CuFeOS (P4/nmm): calculated and measured properties

Lattice constant a. Calculations give 3.835 Å with rev-vdW-DF2. Measurements give 3.822 Å (296 K, diffraction).

Volume. Calculations give 13.93 Å³/atom with rev-vdW-DF2. Experiment gives 15.78 Å³/atom (296 K, diffraction).

Lattice constant c. Calculations give 7.579 Å with rev-vdW-DF2. Experiment gives 8.645 Å (296 K, diffraction).